Computed values

Within LDA, TaNbN(100) surface [P4/nmm, No. 129] (7.8 Å film) is found to have a DOS within ~0.2 eV of E_F of 0.752 states/eV per atom.
Neutral Al on the Ga site (Al_{Ga}) (4-fold site) in GaAlNAs [P3m1, No. 156] (32-atom cell) was studied in r2SCAN+D3(BJ), where its DOS within ~0.4 eV of E_F equals 0.074 states/eV per atom.
Hg3BiSbS2Cl8 [Cm, No. 8] was studied in r2SCAN+D3(BJ), where its hole effective mass (harmonic mean over directions) equals 2.979 m0, its Hill shear modulus equals 11.30 GPa, its Hill Young's modulus E_H equals 29.95 GPa, its mixing enthalpy with respect to C2/m Hg3Bi2S2Cl8 and C2/m Hg3Sb2S2Cl8 equals 0.442 meV/atom, its Poisson's ratio (Voigt–Reuss–Hill average) equals 0.325 and its aggregate compressional wave velocity V_P equals 2.861 km/s.
Within AM05, neutral Ge on the Rh site (Ge_{Rh}) in LaRhGe3 [Fmm2, No. 42] (under +1.2% of biaxial strain in the (110) plane (on the ordered crystal's own axes), 25-atom cell, from the pure elements) (remark: doubtful: it includes the strain energy of another functional's geometry) is found to have an E_f of 2.92 eV.
Pd3PtHg2Te6 [C2/m, No. 12] was studied in PET-OMat-S (machine-learned potential), where its compression modulus equals 48 GPa.
Within HSE06@PBE, Zn4Te2SeS [P-42m, No. 111] is found to have a theoretical largest eigenvalue gap in the neighborhood of the Fermi level of 1.856 eV and a theoretical energy gap between occupied and unoccupied states of 1.856 eV.
Within PBEsol, the (100) surface of ZrTiO4 [Pmn21] (3.9 Å film) is found to have a surface energy γ of 0.45 J m⁻².
NaLaO2 [R-3m] was studied in HSE06@PBE, where its theoretical smallest valence-to-conduction band gap at the same k-point equals 5.924 eV.
Within PET-OMAD-S (machine-learned potential), the (001) surface of PtPb4 [Ccce] (6.7 Å film) is found to have a surface energy γ of 0.57 J m⁻².
Within PET-OMAD-S (machine-learned potential), MoSiC2 [R3m, No. 160] (remark: without LO-TO splitting) is found to have a highest phonon wavenumber at q = 0 (without LO–TO splitting) of 779 cm⁻¹.
A two-dimensional crystal of matlockite-type bismuth(III) oxychloride (2 layers) was studied in PBE+D3(BJ), where its ionization potential equals 7.48 eV.
Within WC, substitutional Al on the Si site (Al_{Si}) (site 8 of 8) in Hf3TaTi4Si8 [Pm, No. 6] (12.5% Al) is found to have a DOS within ~0.4 eV of E_F of 0.392 states/eV per atom.
Within HSE06, GeTi2SnO8 [R3m, No. 160] (remark: doubtful: it includes the strain energy of another functional's geometry) is found to have a mixing enthalpy with respect to R3m GeTi3O8 and R3m GeSn3O8 of -8.309 meV/atom.
Within PBE, WTi3C4 [R-3m] is found to have a DOS within ~0.4 eV of E_F of 0.277 states/eV per atom.
Within PBEsol+D3, the (100) surface of InGaAlAs3 [Imm2] (8.2 Å film) is found to have an ionization potential of 5.02 eV.
Within PBE+D3(BJ), Hf3SnSe8 [P-3m1, No. 164] is found to have a DOS within ~0.4 eV of E_F of 0.177 states/eV per atom, a Hill shear modulus of 19.68 GPa, a Hill Young's modulus E_H of 49.73 GPa, an elastic stiffness coefficient c11 of 97.74 GPa, an elastic stiffness coefficient c12 of 27.55 GPa and an elastic stiffness coefficient c13 of 15.75 GPa.
germanium carbide [R-3m, No. 166] was studied in HSEsol, where its theoretical smallest valence-to-conduction band gap at the same k-point equals 2.402 eV.
As measured, SiO2 (amorphous) has an ionisation energy of 9.4 eV. Within r2SCAN, α-cristobalite silicon(IV) oxide(100) surface (12.7 Å film) is found to have an ionization potential of 7.23 eV.
When GaTe0.5Se0.5 (alloy, monoclinic, C2/m) is measured, the band gap is 1.8 eV (nanostructure, photoluminescence). Within PBE+D3(BJ), a two-dimensional crystal of Ga2TeSe [Cm, No. 8] (2 layers) is found to have a theoretical smallest valence-to-conduction band gap at the same k-point of 1.330 eV.
TaW3Mo(010) surface [Fmm2, No. 42] (9.0 Å film) was studied in r2SCAN, where its work function φ equals 4.77 eV.
A neutral P-site vacancy (V_{P}) in Au3PS3 [R3c, No. 161] (28-atom cell) was studied in LAK, where its total spin magnetic moment of the cell equals 3 μ_B and its max. atomic spin moment m_s equals 0.379 μ_B.
elemental ruthenium(111) surface [Fm-3m, No. 225] (10.9 Å film) was studied in PBE (remark: doubtful: it includes the strain energy of another functional's geometry), where its surface energy γ equals 2.38 J m⁻².
A (10-10)-oriented film of PtSn (about 7 Å thick, with In for the outermost Sn) was studied in PBEsol, where its DOS within ~0.2 eV of E_F equals 0.397 states/eV per atom.
caesium lead bromide(100) surface [I4/mcm, No. 140] (12.2 Å film) was studied in PBE+D3 (remark: doubtful: it includes the strain energy of another functional's geometry), where its surface energy γ equals 0.25 J m⁻².